Calculated properties

According to r2SCAN+U, Sr4FeRuO8 [Cmmm] has a calculated bandgap of 1.14 eV. At the r2SCAN+rVV10 level, LaHICl [P63mc] (at 600 K) shows a lattice thermal conductivity κL of 2.6 W/m-K, a phonon thermal conductivity of the isotopically pure crystal of 2.6 W/m-K, a κL at 100 nm grain size of 2.0 W/m-K, a lattice thermal diffusivity (D_lat) of 1.8 mm²/s, a volumetric heat capacity at constant volume of 1.44 MJ/(m³ K) and a heat-capacity-weighted anharmonic linewidth-to-frequency ratio in percent of 3.6. According to r2SCAN+U, BaCoV2O8 [P-3] (calculated at 600 K) has an a-axis lattice thermal conductivity of a single 100 nm grain of 1.7 W/m-K, a b-axis lattice thermal conductivity of a single 100 nm grain of 1.7 W/m-K and a κL along c in a single 100 nm grain of 1.1 W/m-K. According to DFT-r2SCAN, VWMo [I4mm] has a TCR at room temperature of 0.39 % per K, a volume resistivity at 77 K of 0.40 micro-ohm cm, an electrical resistivity ρ at room temperature of a 8 nm wire oriented along the most favourable of the three axes of 16 micro-ohm cm, a current-weighted average electron MFP ⟨ℓ⟩ at room temperature of 23 nm, a Drude lifetime τD at room temperature of 26 fs and a κel at room temperature from the Wiedemann–Franz relation of 180 W/m-K. According to HSE06+SOC, free carriers (electrons) in RhSiTe [P2_1/c] has a peak τ-scaled power factor σS²/τ at room temperature under the constraint abs(S) ≥ 100 μV K⁻¹ of 17 ×10¹⁰ W/(m K² s). At the r2SCAN+rVV10 level, MnCr2Se6 [C2/m] (calculated at 600 K) (remark: metallic, and in good metals electrons carry most of the heat; the lattice part leaves out scattering by electrons, so may be too high) shows an a-axis lattice thermal conductivity of 1.6 W/m-K, a lattice thermal conductivity along the b axis of 4.8 W/m-K and a LTC along the c-axis of 2.4 W/m-K. At the PBEsol+U level, CuV3O8 [P-1] shows a highest infrared-active longitudinal optical mode frequency of 984 1/cm. At the r2SCAN+SOC level, In3GaF6 [Fmmm] (remark: The undoped crystal's own electrons and holes change the coefficient by 10 μV/K or more up to 10¹⁸ per cm³ at 900 K, and the second set's often at heavier doping and lower temperature too. Those values hang on the gap, and on giving electrons and holes the same relaxation time. r2SCAN usually makes a gap too narrow. HSE06 gives these bands a gap of 1.83 eV) shows an equilibrium electron-hole pair density of the undoped crystal at 900 K of 5.6e+16 cm^-3. According to DFT-r2SCAN, YPtP [P-6m2] has a per-axis rms displacement of Y atoms from equilibrium at 0 K of 0.040 Å, a per-axis rms displacement of Pt atoms from equilibrium at 0 K of 0.032 Å and a per-axis rms displacement of P atoms from equilibrium at 0 K of 0.049 Å. At the DFT-r2SCAN level, gittinsite (CaZrSi2O7) shows a square of the largest thickness-shear coupling factor k of 8.5 %, a maximum e31,f of a clamped film of 1.16 C/m2 and a maximum energy harvesting figure of merit of 10.7 GPa. According to r2SCAN+rVV10, BaCaZnBi2 [Cmc2_1] has a per-axis rms displacement of Ba atoms from equilibrium at 0 K of 0.043 Å, a per-axis rms displacement of Ca atoms from equilibrium at 0 K of 0.054 Å, a per-axis rms displacement of Zn atoms from equilibrium at 0 K of 0.052 Å and a per-axis rms displacement of Bi atoms from equilibrium at 0 K of 0.036 Å. According to r2SCAN+U, CoTi2O2(PO4)2 [P2_1/c] has an rms displacement of Co along the a axis at 298 K of 0.082 Å, a Co rms displacement from equilibrium along b, ⟨u_b²⟩^(1/2), at 298 K of 0.071 Å, a u_rms,∥c(Co, 298 K) of 0.082 Å, an rms displacement of Ti along the a axis at 298 K of 0.063 Å, a Ti rms displacement from equilibrium along b, ⟨u_b²⟩^(1/2), at 298 K of 0.068 Å and a u_rms,∥c(Ti, 298 K) of 0.064 Å. At the DFT-r2SCAN level, KInP2S7 [C2] shows an average volume per atom of 25.6 Å³/atom. When it is measured, the volume is 24.74 Å³/atom (diffraction). According to r2SCAN and HSE06, SrFeOS [P21/m] has a high-frequency dielectric constant of 4.69, an ionic dielectric constant ε_ion of 12.7, a refractive index (RI) of 2.16, a Δn of 0.027, a R (below Eg) of 0.135 and an electronic dipole polarizability of 9.43 Å³ per formula unit. According to r2SCAN+U, Sr3Fe2O5Cl2 [I4/mmm] has a phonon cut-off frequency ν_max of 792 1/cm, a frequency of the highest longitudinal optical (LO) mode at the Γ point of 787 1/cm, a DOS-weighted average phonon frequency ωav of 259 1/cm, a Debye temperature from the mean phonon frequency of 497 K, a largest phonon band gap of 90 1/cm and an energy of zero-point lattice vibrations of 48.2 meV/atom. At the DFT-r2SCAN level, half-Heusler HfRhBi (remark: without LO-TO splitting) shows a maximum zone-center phonon frequency (no LO-TO splitting) of 185 1/cm.